Simulation summary

With r2SCAN, we obtain for YRu2Al10 (space group Cmcm) a volume of 16.1 Å³/atom.
Calculations on GeVO2 (space group R-3m) with r2SCAN yield a volume of 11.9 Å³/atom.
With r2SCAN, we obtain for MnAl2Si (space group P42/mnm) a volume of 15.1 Å³/atom.
Calculations on Ag2GeS3 (space group Cmc21) with r2SCAN yield a volume of 22.4 Å³/atom. Experiment gives it a volume of 22.06 Å³/atom (diffraction).
Calculations on BaAlO(BO3) (space group C2/c) (spin polarisation off) with r2SCAN yield a volume of 15.2 Å³/atom.
Calculations on TaMo2C2 (space group R-3m) with r2SCAN yield a volume of 11.9 Å³/atom.
Calculations on Ni2AlGe3 (space group P-4m2) with r2SCAN yield a volume of 14.8 Å³/atom.
Calculations on LiNiPO4 (space group Pnma) with r2SCAN+U yield a volume of 9.8 Å³/atom. In the lab, it shows a volume of 9.81 Å³/atom (diffraction).